Calculated properties

Formula, Space group, Case, Functional, Remark, Result, lab value
monoclinic AlGa₂In₃P₆, Pm, [010]–[100] shear strain: +6.75%, DFT-PBEsol, doubtful, effective mass of electrons 0.09 mₑ, -
A15 Nb3Sn, Pm-3n, -, PET-MAD-S 1.6 (machine-learned potential), doubtful: the cell is unstable against strain in DFT, bulk elastic modulus 137 GPa, bulk modulus 154 GPa (300 K)
triclinic CaO₄Zn₃, P1, P1 atomic arrangement with 42% mixed pairs, vdW-DF, -, V/N 14.1 Å3/atom, -
SnSi4, I41/amd, -, GFN1-xTB (tight binding), -, V/N 23.7 Å3/atom, -
VCd3, Pm-3m, on the lattice of NbCd3, DFT-r2SCAN, -, density of electronic states g(E) within roughly 0.2 eV on either side of the Fermi level 0.635 states/eV per atom; average band velocity magnitude at EF 4.949 10⁵ m/s; spin polarization P close to the Fermi level 22.81 %; GH 26.25 GPa; isotropic Young's modulus in the Voigt–Reuss–Hill (VRH) scheme 70.58 GPa; elastic stiffness c11 92.58 GPa, -
rhombohedral Pb₄Se₂Sn₃Te₅, R3m, -1.5% equibiaxial strain in (0001), DFT-PBEsol, -, V/N 30.5 Å3/atom, -
tetragonal AlHgZr₂, P4/mmm, -, DFT (LDA), doubtful: it includes the strain energy of another functional's geometry, formation energy per atom -0.49 eV/atom, -
trigonal Al₂AsBP₂, P3m1, -, DFT-HSE06, -, calculated smallest valence-to-conduction band gap at the same k-point 1.772 eV; harmonic average of the effective mass of holes over crystal directions 0.339 mₑ, -
cubic PdPtTlZr, F-43m, -, DFT-HSE06, -, density of electronic states g(E) within roughly 0.2 eV on either side of the Fermi level 0.494 states/eV per atom; average band velocity magnitude at EF 6.000 10⁵ m/s, -
monoclinic C₆H₄BrNO₃, P2₁/c, 3 GPa, rVV10, -, V/N 10.2 Å3/atom, "C6H4BrNO3 (P21/c) at ambient pressure: volume 12.58 Å³/atom (293 K, diffraction)"
monoclinic AgLi₅Se₄, C2/m, -, SCAN, -, R(589 nm) 22.30 %; index of refraction at 589 nm 1.417; 589 nm extinction coefficient 1.206; index of refraction at 193 nm 2.182; 193 nm extinction coefficient 1.117, -
trigonal SeSn₃Te₂, P-3m1, -, vdW-DF3-opt2, -, formation energy per atom -0.36 eV/atom, -